Simulation summary

In experiments on La4Ni3O10 (Cmce), the volume is 12.16 Å³/atom (diffraction). Calculations on orthorhombic La4310 (Cmce) with rev-vdW-DF2 yield a volume per atom of 12.0 Å^3/atom.